Computed values

Al7Cu [#12], substitutional Si on the Al site (site 3 of 4), 14.3% silicon-substituted, -3.6% equibiaxial strain in (001) ∥ cubic {111}; DFT (LDA); density of states within about 0.4 eV of the Fermi level: 0.366 states/eV per atom
In2YN3 [#63]; B3LYP; calculated band gap: 1.79 eV
ordered PbZr0.5Ti0.5O3 [#6], neutral O vacancy (next to 2 Ti), 30-site supercell; r2SCANh (remark: doubtful); calculated widest gap near the Fermi level: 1.661 eV
Zn2MgO3 [#40]; DFT-PBE; density: 3.737 g/cm³; mean distance to the nearest neighbour: 1.990 Å; lattice constant a: 5.673 Å; lattice constant b: 7.998 Å; lattice constant c: 7.954 Å; mean distance from Mg to its 4 nearest neighbours: 1.986 Å
GeSnSiN4 [I212121]; SevenNet-l3i5 (machine-learned potential); bulk modulus: 176 GPa
(10-10)-oriented ordered CuIn0.5Al0.5O2 surface [#164], 8.0 Å slab; DFT-PBEsol; ionization potential: 4.92 eV
Bi3SbSe6, atomically thin sheet; TPSS (remark: doubtful); electron affinity: 4.96 eV
(110)-oriented PbZnPdRu surface [#99], 11.4 Å slab; rev-vdW-DF2 (remark: doubtful: it includes the strain energy of another functional's geometry); surface energy: 0.88 J/m²
(110)-oriented VYO4 surface [#141], 5.0 Å slab; DFT-PBEsol; mean distance to the nearest neighbour: 1.795 Å; distance between the film's outermost nuclei: 4.494 Å; shortest distance between two atoms: 1.684 Å
orthorhombic tridymite (SiO2) [#20]; HSE06@PBE; calculated smallest direct gap: 7.388 eV [experiment: SiO2 (P42/mnm): optical gap = 8.75 eV (single crystal, 290 K, optical absorption threshold)]
ordered In0.6Al0.4As0.2P0.8 [#1]; DFT-PBE; lattice constant a: 4.110 Å; lattice constant b: 5.815 Å; lattice constant c: 10.87 Å
BaCsSb4 [#6], neutral Cs antisite on the Ba site, 36-site supercell; DFT (LDA); density of states within about 0.4 eV of the Fermi level: 0.398 states/eV per atom
Al2Ga4P5N [#5], neutral Ga self-interstitial, relative to the pure elements, supercell of 36 atoms; DFT-PBEsol; formation energy: 2.74 eV
In3Se2S [#8], atomically thin sheet, 2L; optB88-vdW; mean electron effective mass: 0.17 electron masses
ordered Ga0.6Al0.4P0.2As0.8 [#160]; DFT (LDA); bulk modulus: 77 GPa
WMoGe2Si2 [C2/m], (100) surface, 12.0 Å film; WC; work function: 4.48 eV
AlGa2NP2 [#8]; PET-MAD-S 1.6 (machine-learned potential); volume: 16.8 Å³ per atom
AuMg5 [#155], substitutional Ag on the Au site, 1 out of 4; DFT-r2SCAN (remark: doubtful); density of states within about 0.4 eV of the Fermi level: 0.313 states/eV per atom
SnHf2S3Se3 [#8]; PET-OMat-S+D3(BJ) (machine-learned potential); volume: 23.5 Å³ per atom
ordered Ge0.75Sn0.25 [#156], substitutional Ga on the Ge site (next to 1 Ge and 3 Sn), 1 out of 27; DFT-PBE; substitution energy: 0.06 eV
(111)-oriented Al surface, 9.3 Å slab; DFT-PBE; surface energy: 0.85 J/m² [experiment: Al (Fm-3m): mean surface energy = 0.98 J/m² (crystal-vapor)]
(010)-oriented ZnHg2Te3 surface [#44], 20.0 Å slab; DFT-HSE06; calculated smallest direct gap: 1.080 eV
L12 Ru3Nb, neutral interstitial H, 32-atom cell, Ru-rich growth conditions; SevenNet-0 (machine-learned potential); formation energy: -0.26 eV
(0001)-oriented hcp Tc surface, 4.4 Å slab; PW91; density of states within about 0.2 eV of the Fermi level: 1.133 states/eV per atom
ordered Ge0.5Si2.5N4 [#82], neutral Si vacancy (site 1 of 2), relative to the pure elements, supercell of 28 atoms; DFT-PBE; formation energy: 9.75 eV
xenotime-type LuPO4; HSE06@PBE; calculated band gap: 8.00 eV [experiment: optical gap = 8.6 eV (host exciton creation energy)]
GeSiO4 [I41md], (110) surface, 8.6 Å film; rigid-ion Morse (force field); surface energy: 1.87 J/m²
InSc2YN4 [#139]; DFT-PBEsol; lattice constant a: 4.641 Å; lattice constant c: 9.213 Å; density: 5.852 g/cm³; mean distance to the nearest neighbour: 2.303 Å; shortest distance between two atoms: 2.302 Å
NbSe2 [#194], atomically thin sheet, 3L; DFT (LDA); work function: 5.83 eV [experiment: NbSe2 (P63/mmc): work function = 5.9 eV]
MnP-type CrP [Pnma]; DFT-PBEsol; volume: 11.7 Å³ per atom [experiment: volume = 12.47 Å³/atom (diffraction)]
4H-SiC; DFT-r2SCAN; volume: 10.3 Å³ per atom [experiment: SiC (51-layer polytype, R3m): volume = 10.34 Å³/atom (diffraction)]
Al5Ta3 [#123], substitutional Si on the Al site (next to 8 Al and 4 Ta), 10% Si-doped; DFT-PBE; density of states within about 0.4 eV of the Fermi level: 0.466 states/eV per atom